compound, space group, case, method, remark, result, lab value
W, Im-3m, -, MS2, -, a 3.148 angstrom, "a = 3.15 Å (bcc, 298 K)"
perite BiPbO2Cl, -, on the r2SCAN structure, PBE0, -, calculated min. direct gap 3.78 eV, "optical gap = 2.45 eV (at an unstated temperature, by diffuse reflectance, on a powder)"
magnesite (MgCO3), -, -, "HSE06+D3, Reuss's bound, as under hydrostatic pressure", -, bulk elastic modulus 115 GPa, bulk modulus = 114 GPa (Voigt-Reuss-Hill average of ultrasonic constants)
β-Na2S2, P63/mmc, -, revPBE, -, calculated min. direct gap 1.28 eV, -
α-Na2B4O7, -, -, "MACE-MPA-0 (a learned potential that was trained on PBE), at its own relaxed structure and not DFT's", -, formation enthalpy -2.33 eV atom⁻¹, "formation enthalpy = -777.7 kcal/mol (298 K, crystalline)"
PdCrO2, R-3m, -, MS2, -, spin magnetic moment of Cr 2.30 μ_B, "ordered moment = 2.2 μB (for Cr, at 2 K, by neutron diffraction, on a single crystal)"
NaB3O5, "P21/c, no. 14", -, r²SCANh, -, calculated bandgap energy 6.87 eV, -
chalcopyrite CuInS2, I-42d, on the r2SCAN structure, r²SCANh, -, calculated min. direct gap 1.02 eV, "band gap = 1.5 eV (tetragonal, direct)"
LiMnPO4, Pnma, -, BLYP, -, a 10.656 angstrom; b-axis length 6.184 angstrom; lattice parameter c 4.823 angstrom, "a = 10.456 Å (olivine, powder XRD, on the paper's own axes)"
marcasite-type RuAs2, -, -, OFR2, -, V/N 16.7 Å^3/atom, volume = 16.61 Å³/atom (diffraction)
ZnBaF4, "Cmc21, no. 36", -, revPBE, -, bulk elastic modulus 50 GPa, -
fluorite CdF2, -, -, RPBE, "of the electrons alone, at long wavelengths", refractive index n 1.68; birefringence δ 0.000, "refractive index = 1.56 (at 589 nm, 298 K)"